Computed values

Measurements on WSSe (P3m1) find an optical gap of 1.9 eV (film, 1 layer, 0 K, photoluminescence).
Q: What does GGA-PBE give for WSSe (space group P3m1, No. 156)?
A: The theoretical band-gap energy is 0.47 eV.

As measured, unstrained SiO2 (C2221) has a volume of 15.08 Å³/atom (diffraction).
Q: What does BKS (force field) give for orthorhombic tridymite (SiO2) (space group C222_1, No. 20) ([100] axis strained uniaxially by -0.5%)?
A: The V/N is 14.7 Å³/atom.

Q: What does HSE06@PBE give for AuInS3 (space group Cc, No. 9) (using the AuGaS3 cell parameters) (remark: doubtful: the step to a band edge, which was taken from another method's bands, may not hold here)?
A: The theoretical lowest direct band-gap energy E_dir is 0.865 eV.

Q: What does GFN1-xTB (tight binding) give for β-Si3N4 (space group P63/m) (+2% biaxial strain in the (11-20) plane)?
A: The hole conductivity effective mass (directional harmonic mean) is 1.661 m_0, the energy relative to the unstrained structure is 9.537 meV atom⁻¹ and the mean in-plane stress σ∥ (positive = tensile) is 6.629 GPa.